First-principles data

Formula, Symmetry, Case, Functional, Remark, Result, observed
Mg2Y3Au3In, Amm2, "(010) surface, 6.5 Å film", HSE06, -, calculated band gap 0.00 eV, -
Ru4VSc3, "P4/mmm, no. 123", "Hf_Sc (14-fold site), substitution level 1/12", HSE06, -, density of states within about 0.4 eV of the Fermi level 0.320 states/eV per atom, -
SiC, Amm2, "neutral Si-on-C antisite (next to 2 C), 48-atom cell", HSE06, -, calculated widest gap near the Fermi level 1.056 eV; calculated gap between filled and empty levels 1.056 eV, "undoped SiC (4H, P63mc): band gap = 3.3 eV (indirect)"
Mn3Fe4, R3, "Pt substituting for Fe (site 2 of 2), 1 in 20", r2SCAN, "doubtful: the cells may be in different spin or electronic states, so their differences needn't come from the stated change", lattice constant a 11.03 Å; lattice constant c 2.546 Å; mean distance from the doped site to its 8 nearest neighbours 2.612 Å; change in volume per atom 14.01 %, -
Sn3ZnMgO8, "Cm, no. 8", "V_O^{0} (site 1 of 6), supercell of 26 atoms", PBE0, -, calculated widest gap near the Fermi level 3.173 eV; calculated gap between filled and empty levels 3.173 eV, -
NdIrInAl3Ga, Fmmm, -, PBEsol, not the ground state, magnetic moment 0.48 μB/atom, -
Pd2Mg, "Pnma, no. 62", "(001) face, 4.1 Å thick film", MGGAC, -, work function 4.06 eV, -
Pd8Pt2Rh, "C2/m, no. 12", -, PET-OMat-S (machine-learned potential), -, volume 15.2 Å³/atom, -
LaMnNP, P4/nmm, "neutral La vacancy, 32-atom cell, from the pure elements", r2SCAN, -, formation energy 4.53 eV, -
Ti2HfN3, "P-1, no. 2", "H_i^{0}, supercell of 24 atoms", r2SCAN+SOC, -, density of states within about 0.4 eV of the Fermi level 0.384 states/eV per atom, -
InPd3La2Si4, "P-4m2, no. 115", "Pd_La^{0}, supercell size: 30 atoms, reference: pure elements", PBEsol, -, formation energy 3.91 eV, -
Cd5ZnS2SeTe3, "Cm, no. 8", -, HSE06, -, formation energy -0.64 eV/atom, -
KAs2, C2/m, "(110) surface, 13.7 Å film", TM, doubtful: it includes the strain energy of another functional's geometry, surface energy 0.56 J/m2, -
SnCuPd, "I4/mmm, no. 139", "(001) face, 6.8 Å thick film", r2SCAN, -, mean distance to the nearest neighbour 2.675 Å; distance between the film's outermost nuclei 4.199 Å; shortest distance between two atoms 2.642 Å, -
zinc-blende cadmium selenide, -, -, AFQMC, -, bulk modulus 58 GPa, "CdSe (wurtzite, P63mc): bulk modulus = 53 GPa"
Mg2NiAg, Fm-3m, -, PET-OMat-S (machine-learned potential), without LO-TO splitting, highest zone-center phonon 272 cm-1, -
beta-Mn-type Al2Mo3C, -, "Zr_Mo, substitution level 1/12", r2SCAN, -, lattice constant a 6.901 Å; mean distance from the doped site to its 2 nearest neighbours 2.329 Å; change in volume per atom 2.121 %, -
Pt2W, -, "(010) slab, about 8 Å thick, with palladium in place of the outermost platinum", PBEsol, -, work function 4.97 eV, -
barium gallate, "Fd-3m, no. 227", -, PBEsol, -, volume 13.4 Å³/atom, -
Co6HfSi6, "P6/mmm, no. 191", "(10-11) face, 7.3 Å thick film", HSE06, doubtful: it includes the strain energy of another functional's geometry, surface energy 2.34 J/m2, -
Y3Se2, "R-3m, no. 166", "V_Y^{0} (6-fold site), supercell of 35 atoms", PBEsol, -, density of states within about 0.4 eV of the Fermi level 0.838 states/eV per atom, -
GdInO3, Pnma, "(001) surface, 8.3 Å film", HSE06, -, largest spin moment on one atom 6.937 μB, -
Zn4HgS2Te3, "R3m, no. 160", "V_S^{0} (site 2 of 2), supercell of 40 atoms", PBEsol, -, calculated gap between filled and empty levels 0.000 eV, -
Pd2Sc2Ge3, "P2_1/m, no. 11", -, PBEsol, -, density of states within about 0.4 eV of the Fermi level 0.455 states/eV per atom, -